First-principles data

fcc Ag, shear strain of +4.5% between the [110] and [001] directions / PET-MAD-S 1.6 (machine-learned potential) / strain energy Es 4.617 meV atom⁻¹ / tangential stress 1.866 GPa
delafossite AgInO2 in R-3m, rhombohedral, under biaxial strain of -0.5% in the (0001) plane / DFT (PBEsol) / C33 327.8 GPa / C44 10.64 GPa / strain energy Es 0.629 meV atom⁻¹ / average in-plane stress (tensile positive) -0.981 GPa / isotropic Poisson ratio (VRH) 0.386
c-BN, under biaxial strain of +1.5% in the (001) plane / GFN1-xTB (tight binding) / volume 6 A^3/atom [experiment: unstrained BN (F-43m): volume = 5.91 Å³/atom (diffraction)]
CsAu in Pm-3m, -1% biaxial strain in the (001) plane / hybrid DFT (HSE06) / theoretical band gap Eg 1.0 eV [experiment: unstrained CsAu (Pm-3m): optical gap = 2.6 eV (optical absorption)]
B1 NaBr / DFT (PBEsol) (remark: without LO-TO splitting) / ω_max(Γ) 136 cm-1 [experiment: NaBr (Fm-3m): highest zone-centre phonon = 135 cm⁻¹ (film, far-infrared transmission)]
KSnAs in P63mc, hexagonal / DFT (PBEsol) / polycrystalline shear modulus in the Voigt-Reuss-Hill approximation 16.81 GPa / Hill-averaged Young's modulus 41.86 GPa / C11 56.16 GPa / C12 17.91 GPa / C13 15.69 GPa
fluorite-type SrCl2 in Fm-3m / DFT (PBE) / electron band mass 0.39 mₑ
AlBN2 in R3m, rhombohedral, under biaxial strain of +3% in the (0001) plane / PET-OMat-S (machine-learned potential) / strain energy Es 24.62 meV atom⁻¹ / average in-plane stress (tensile positive) 15.05 GPa
C15 HfZn2 / DFT (PBEsol) / λe-ph 0.773 / electron mean free path λ (300 K) 1.850 nm
wurtzite BeSe in P63mc, hexagonal / DFT (PBEsol) / K0 80 GPa [experiment: BeSe (F-43m): bulk modulus = 92.2 GPa]
BaAgAs in P63/mmc, hexagonal / DFT (PBEsol) / polycrystalline shear modulus in the Voigt-Reuss-Hill approximation 32.03 GPa / Hill-averaged Young's modulus 79.67 GPa / C11 114.1 GPa / C12 36.43 GPa / C13 29.81 GPa / C33 65.23 GPa
antifluorite Li2O, under biaxial strain of +2% in the (001) plane / DFT (PBE) / electron band mass 0.60 mₑ
beta-cristobalite SiO2 in I-42d, tetragonal, under biaxial strain of -1.5% in the (001) plane / DFT (PBEsol) / theoretical minimum direct band gap 5.896 eV [experiment: unstrained SiO2 (P42/mnm): optical gap = 8.75 eV (single crystal, 290 K, optical absorption threshold)]
GaBP2 in P3m1, trigonal / DFT (PBEsol) / formation energy per atom -0.1 eV/atom
V in Im-3m, -0.75% biaxial strain in the (110) plane / DFT (PBE) / volume 13 A^3/atom [experiment: unstrained V (Im-3m): volume = 13.94 Å³/atom (diffraction)]
CaIrSi3 in I4mm, tetragonal / PET-OMAD-S (machine-learned potential) / K0 109 GPa
ScAuGe in F-43m / DFT (LDA) / volume 19 A^3/atom [experiment: ScAuGe (P63mc): volume = 18.34 Å³/atom (diffraction)]
RuNiGe2 in P4/mmm / PET-OMat-S (machine-learned potential) / polycrystalline shear modulus in the Voigt-Reuss-Hill approximation 32.86 GPa / Hill-averaged Young's modulus 92.39 GPa / C11 230.7 GPa / C12 117.2 GPa / C13 139.4 GPa / C33 218.8 GPa
Ru2RhAg in P3m1, trigonal / DFT (PBEsol) / cell parameter a 2.700 angstrom / cell parameter along the c axis 8.989 angstrom / mass per unit volume 12.08 g cm⁻³ / average nearest-neighbor distance 2.628 angstrom
NaTl-type LiGa / DFT (r2SCAN) / isotropic Poisson ratio (VRH) 0.194 / vL (polycrystal) 4.860 km/s / vt (polycrystal) 2.995 km/s / ΘD (elastic) 401.7 K
InBPSb in R3m, rhombohedral, under biaxial strain of +1.5% in the (0001) plane / optB88-vdW / volume 23 A^3/atom
half-Heusler TiPtGe in F-43m, cubic / AM05 / volume 17 A^3/atom
GaAl2P2Sb in I-4m2, on the lattice of GaAl2P2As / rSCAN / electron band mass 0.33 mₑ
Mg3ZnO4 in P4/mmm, tetragonal, under biaxial strain of -2.4% in the (001) plane, other dimensions fixed / DFT (r2SCAN) / theoretical band gap Eg 3.5 eV